Calculated properties

compound  symmetry  system  theory  remark  result  lab value
orthorhombic In3P2As  Pmm2, #25  -  r²SCAN  -  lattice parameter along the a axis 4.224 Å; cell parameter along the b axis 12.67 Å; lattice parameter c 5.966 Å  -
TaS2  -  sheet  PBEsol  -  workfunction 5.1 eV  -
trigonal MoSeTe  P-3m1, #164  neutral fluorine interstitial, 24-site supercell  rev-vdW-DF2  -  largest atomic shift in the host crystal 0.186 Å  -
α-PbO2-type SnO2(010) surface  Pbcn, #60  5.8 Å slab  PBE  -  conduction band minimum below the vacuum level 6.2 eV  SnO2 (P42/mnm): electron affinity = 4.8 eV
hexagonal SiC(11-20) surface  P63/mmc, #194  8.6 Å slab  revPBE  doubtful  DOS near EF (about ±0.4 eV) 0.144 states/eV per atom  -
rock-salt NaF  Fm-3m, #225  -  r2SCAN+rVV10  -  largest normal-mode wavenumber at the simulation cell's Brillouin-zone center 307.5 cm^-1  -
tetragonal LaCo2B2(100) surface  I4/mmm, #139  7.1 Å slab  r²SCAN  -  computed energy gap 0.0 eV  bulk LaCo2B2 (I4/mmm): band gap = 0 eV (metallic, no gap)
tetragonal Li4NH(001) surface  I41/a, #88  4.9 Å slab  PBE+D4  -  conduction band minimum below the vacuum level 1.3 eV  -
HfTiN  Cmmm  -  PET-OMAD-S (machine-learned potential)  -  shear modulus (VRH average) 124.0 GPa; Young's modulus E in the Hill approximation 306.5 GPa  -
orthorhombic In2GaP3(100) surface  Imm2, #44  8.0 Å slab  HSE06@PBE  -  E_vac − E_VBM 5.6 eV  -
rhombohedral GaAlN2(11-20) surface  R3m, #160  4.7 Å slab  WC  -  E_vac − E_VBM 5.4 eV  -
tetragonal Rb4HCl3  P4/mmm, #123  selenium replacing chlorine (site 1 of 2), 1 in every 12 substituted  LDA  -  net magnetic moment of the simulation cell (spin only) 1 μ_B; largest local spin magnetic moment μ_spin 0.532 μ_B  -
monoclinic Ir2PtPdSi4  Pm, #6  indium replacing silicon (site 4 of 4), 25% In-doped  LAK  -  DOS near EF (about ±0.4 eV) 0.232 states/eV per atom  -
trigonal Ta2W2Se7Te  P3m1, #156  iodine replacing selenium (site 5 of 7), 1 in every 21 substituted  optB88-vdW  doubtful: it includes the strain energy of another functional's geometry  substitution energy E_sub 1.2 eV  -
monoclinic AgP2  P21/c, #14  -  PBEsol  -  lattice parameter along the a axis 6.146 Å; cell parameter along the b axis 5.025 Å; lattice parameter c 7.768 Å; density 5.131 g/cm3; average nearest-neighbor distance 2.285 Å; lattice angle β of the conventional cell 113.6 degrees  a = 6.217, b = 5.059, c = 7.806 Å (on the paper's own axes), density = 5.01 g/cm³
pyrite-type PtSb2(111) surface  -  11.2 Å slab  LDA  doubtful: it includes the strain energy of another functional's geometry  specific surface energy 1.2 J/m^2  -